Simulation summary

compound, symmetry, case, observed, theory, remark, result
Mg6VO8, Fm-3m, -, -, r²SCAN+U, -, shear modulus of elasticity 95 GPa; Young's modulus E 235 GPa
Ca2ZrTiGe2O10, #2, -, -, r2SCAN meta-GGA, -, D_calc 4.31 g/cm³; energy relative to the most stable decomposition products 5 meV atom⁻¹; E_coh per atom 6.09 eV atom⁻¹
Nb4BeC2(130) slab, #63, -, -, r2SCAN meta-GGA, -, γ_surf 2.5 J m⁻²
ThCoGa4, #63, -, -, r2SCAN meta-GGA, -, volume 18 Å3/atom
YSc2O4(023) slab, #63, -, -, r2SCAN meta-GGA, -, E_vac − E_F 3.5 eV
ZrPtPb, F-43m, -, -, r2SCAN meta-GGA, -, magnetic moment per atom 0.0 μ_B/atom
LiFe3Ni12, Im-3m, -, -, r2SCAN meta-GGA, -, largest local moment 3.13 μ_B; magnetization 1.16 T; magnitude of the spin polarisation P at the Fermi energy 36 %; energy by which FM order is favored over the best competing order 78 meV per magnetic atom
Si2TeS, #11, -, -, r²SCAN+rVV10, -, D_calc 3.62 g/cm³; energy relative to the most stable decomposition products 170 meV atom⁻¹; E_coh per atom 3.96 eV atom⁻¹; DOS at E_F 0.02 per eV per atom
Li3YBi2(0001) slab, #164, -, -, r²SCAN+rVV10, -, ionization energy 3.1 eV
BeSnP2, #122, -, -, HSE06 hybrid DFT, -, computed minimum vertical gap between the valence and conduction bands 1.76 eV
Li6MgH8, #225, -, -, r2SCAN meta-GGA, -, magnetic moment per atom 0.0 μ_B/atom
Sr3Mg2Al9, Immm, -, -, r2SCAN meta-GGA, -, D_calc 2.89 g/cm³; energy relative to the most stable decomposition products 37 meV atom⁻¹; E_coh per atom 3.15 eV atom⁻¹; DOS at E_F 0.37 per eV per atom
La2O, #123, -, -, r2SCAN meta-GGA, -, ΔE_f -2.0 eV atom⁻¹
Mg5O2(AsO4)2, P-1, no spin, -, r²SCAN+U+rVV10, -, shear modulus of elasticity 32.2 GPa; Young's modulus E 80.2 GPa
Gd2CoOs3Ge4, #115, -, -, r2SCAN meta-GGA, -, D_calc 11.76 g/cm³; E_coh per atom 5.71 eV atom⁻¹; DOS at E_F 0.50 per eV per atom
CaAl2Si2, #164, -, -, r2SCAN meta-GGA, -, magnetic moment per atom 0.0 μ_B/atom
La3Ni13B2, #191, -, -, r2SCAN meta-GGA, -, ΔE_f -0.3 eV atom⁻¹
Cr2Th3N6, I4/mmm, "double counting: following, bands: pbesol, kelvin: 600", -, PBEsol+DMFT at 600 K, -, "percentage of magnetic-ion-derived states at the poorer edge of the DMFT gap E_g, reported as 0 if E_g is zero or set by a wide band 0.00 %"
YCuSeS(10-12) slab, #156, -, -, r2SCAN meta-GGA, -, γ_surf 0.5 J m⁻²
Cs3AuSn4, #59, "start: r²SCAN, carriers: electrons", -, "G₀W₀@r²SCAN, with spin-orbit coupling where it matters, averaged at 300 K", -, mean G₀W₀ electron effective mass 0.52 mₑ
CoZnGa, #47, -, -, r2SCAN meta-GGA, -, volume 15 Å3/atom
Cu2In2Se3S, C2, -, -, DD-RSH-CAM with spin-orbit coupling, -, computed E_g^dir − E_g (DD-RSH-CAM) 0.00 eV
NbV2C, #63, -, -, derived from ABINIT (r²SCAN) and from the RPA on formation and cohesion (on r²SCAN's orbitals), -, ΔE_f(RPA) − ΔE_f(DFT) 0.007 eV atom⁻¹
KNiPO4 (potassium nickel phosphate), #33, -, volume = 14.12 Å³/atom (diffraction), r²SCAN+U, -, volume 14 Å3/atom
MgFeTi4O10, #38, -, -, r²SCAN+U, -, largest local moment 3.40 μ_B; magnetization 0.00 T; energy by which FM order is favored over the best competing order -12 meV per magnetic atom
Ca2NdFeO6(001) slab, #7, -, -, r2SCAN meta-GGA, may be polar, γ_surf 1.2 J m⁻²
MgSnF6 (magnesium hexafluorostannate), #148, -, -, r²SCAN+rVV10, -, shear modulus of elasticity 34 GPa; Young's modulus E 74 GPa
La2Rh2Sn, #15, -, -, r2SCAN meta-GGA, -, magnetic moment per atom 0.0 μ_B/atom
NiGeTeO6, P-31c, -, -, r²SCAN+U, -, D_calc 6.19 g/cm³; energy relative to the most stable decomposition products 18 meV atom⁻¹
Cd2Ga2Se5, #4, -, -, r²SCAN+rVV10, -, bulk modulus 40 GPa
Zn2TeS, I-42d, -, -, r2SCAN meta-GGA, -, magnetic moment per atom 0.0 μ_B/atom
antiperovskite Co3ZnN, -, -, -, r2SCAN meta-GGA, -, largest local moment 1.18 μ_B; magnetization 0.81 T; magnitude of the spin polarisation P at the Fermi energy 35 %; energy by which FM order is favored over the best competing order 42 meV per magnetic atom